Simulation summary

[r2SCAN] Mn4ScCe (space group I-4m2): mass density = 6.10 g/cc, energy above the convex hull of competing phases = 35 meV atom⁻¹, cohesive energy = 3.53 eV per atom, DOS(EF) = 1.03 per eV per atom
[r2SCAN] NbSbO4F2 (space group I212121): total magnetic moment per atom = 0.0 μ_B/atom
[r2SCAN] AgNdAs2 (space group P4/nmm): cell volume per atom = 22 A^3/atom; vs experiment: AgNdAs2 (Pmmn): volume 21.34 Å³/atom (diffraction)
[r2SCAN+rVV10] indium(III) telluride (In2Te3) (space group I-4): total magnetic moment per atom = 0.0 μ_B/atom
[r2SCANh] CuBS2 (space group Pca21): theoretical Eg (direct) = 2.92 eV, mass density = 4.08 g/cc, energy above the convex hull of competing phases = -43 meV atom⁻¹; vs experiment: CuBS2 (I-42d): band gap 3.61 eV (powder, UV-Vis diffuse reflectance)
[PBE] NbCrBa2O6 (space group Fm-3m): E_f = -2.7 eV per atom
[r2SCAN] IrZn2In (space group Cmcm): mass density = 10.32 g/cc, cohesive energy = 3.31 eV per atom, DOS(EF) = 0.334 per eV per atom
[r2SCAN] MnFeIn2O6 (space group Pc): theoretical Eg (direct) = 1.02 eV
[the learned potential PET-MAD, at its own relaxed structure and not DFT's] SrRb2O4 (space group I-42d): MLIP-relaxed volume = 18.91 A^3/atom, E_f (MLIP) = -1.664 eV per atom, energy relative to competing phases (MLIP) = -40 meV atom⁻¹
[r2SCAN+U] Cr3K2F9 (space group Cmmm): total magnetic moment per atom = 0.8 μ_B/atom
[r2SCAN] ThB2O5 (space group I41/amd), spin-unpolarized: E_f = -3.2 eV per atom
[r2SCAN] NiCo2B3 (space group P21/m): cell volume per atom = 8 A^3/atom
[r2SCAN+U] CrTl3O4 (space group Imm2): maximum local moment m_max = 0.79 μB, magnetisation μ0M = 0.08 T, absolute spin polarisation at the Fermi level = 100 %, magnetic energy difference ΔE = E_other − EFM (lowest-energy other order) = 1 meV per magnetic atom
[r2SCAN] titanium dioxide (TiO2) (space group C2/m): mass density = 3.53 g/cc, energy above the convex hull of competing phases = 31 meV atom⁻¹, cohesive energy = 6.75 eV per atom; vs experiment: TiO2 (phase not stated): cohesive energy 1913 kJ/mol (atomisation enthalpy at 298 K); TiO2 (rutile, P42/mnm): density 4.2 g/cm³ (specific gravity)
[r2SCAN] Ir2CoYB2 (space group Cmmm), spin-unpolarized: cell volume per atom = 12 A^3/atom
[r2SCAN] Ga4ZnCuS8 (space group P1): mass density = 3.81 g/cc, cohesive energy = 3.63 eV per atom